Calculated properties

PBEsol run on tetragonal RuNiAl2 (P4/mmm, no. 123) finished: volume per atom = 12.5 Å³/atom
r²SCAN run on InF3 (R-3c) finished: volume per atom = 14.8 Å³/atom; vs experiment: volume = 15.19 Å³/atom (diffraction)
LDA run on HfZr3Si4 (Pm) finished: volume per atom = 16.9 Å³/atom
LAK run on cubic titanium orthosilicate (F-43m, no. 216) finished: volume per atom = 20.7 Å³/atom
MACE-MPA-0 (machine-learned potential) run on rhombohedral Li5Sn2 (R-3m, no. 166) finished: volume per atom = 18.1 Å³/atom; vs experiment: volume = 18.37 Å³/atom (diffraction)
PBEsol run on orthorhombic LiFeVO4 (Cmcm, no. 63) finished: volume per atom = 10.5 Å³/atom
MACE-MPA-0+D3(BJ) (machine-learned potential) run on monoclinic Li3AuH4O4 (Cm, no. 8) finished: volume per atom = 9.0 Å³/atom
PBEsol run on AlB2-type niobium diboride (P6/mmm, no. 191) finished: volume per atom = 9.1 Å³/atom
PET-OMAD-S (machine-learned potential) run on trigonal ordered CdS0.5Se0.5 (P3m1, no. 156) finished: volume per atom = 26.4 Å³/atom
PET-MAD-S 1.6 (machine-learned potential) run on NbWSi4 (C2/m) finished: volume per atom = 13.9 Å³/atom
PET-MAD-S 1.6 (machine-learned potential) run on HgSnNP (P3m1) finished: volume per atom = 21.1 Å³/atom
PBEsol run on tetragonal ordered Sr2ScTa0.5Nb0.5O6 (I4/mmm, no. 139) finished: volume per atom = 13.2 Å³/atom